SOGGA run on Al2RhRu2Ta [P4mm] finished: cell volume per atom = 14 Å³ per atom
mBEEF run on Ca4PSbO [I4mm] finished: ΔH_f = -1.8 eV/atom
PBEsol run on B-type Sc2O3 [C2/m], +1.5% uniaxial strain along [001] finished: E(ε) − E(0) = 2.308 meV/atom, σ_uniaxial (tensile > 0) = 4.471 GPa
r2SCAN run on GaScY2N4 [Pmmm], keeping the Y2ScInN4 lattice finished: calculated E_g = 0.7 eV
HSE06 run on Ba2OsBiO6 [R-3], at 6 GPa (remark: not the ground state) finished: largest local spin magnetic moment μ_spin = 1.667 Bohr magnetons
AM05+SOC run on TiZr2VN4 [Cmmm] finished: magnetization M = 0.1 μB/atom
LDA run on TiSc2Mg [P4/mmm] finished: average DOS within approximately ±0.2 eV of the Fermi level = 1.115 states/eV per atom, average electron speed at the Fermi level = 1.842 10⁵ m/s
r²SCAN+D4 run on K2O [Pnma] finished: cell volume per atom = 20 Å³ per atom; vs observed: K2O (Fm-3m): volume = 22.22 Å³/atom (diffraction)
PBEsol run on Y2AgAsTe2 [I-4m2] finished: Debye temperature Θ_D from the average sound velocity = 95.71 K
HSE06 run on HgSnSeTe [P6_3mc] finished: calculated E_g (direct) = 0.781 eV
r2SCAN run on LaAg4Zn2 [I4/mmm] finished: intrinsic resistivity at 300 K = 24 μΩ cm
r2SCAN run on Tl3FBr2 [Immm] finished: ΔH_f = -1.3 eV/atom
HSE06 run on BiAlO3 [R-3c] finished: calculated E_g = 3.6 eV
LDA run on Sc2InAlN4 [R-3m] finished: cell volume per atom = 11 Å³ per atom
HSE06 run on BiTl2Ag3O6 [C2/m], -0.8% (100) biaxial strain finished: calculated E_g = 2.1 eV
RS-DDH run on ZnBeSe2 [P3m1], -4.5% [0001] uniaxial strain finished: calculated E_g (direct) = 3.644 eV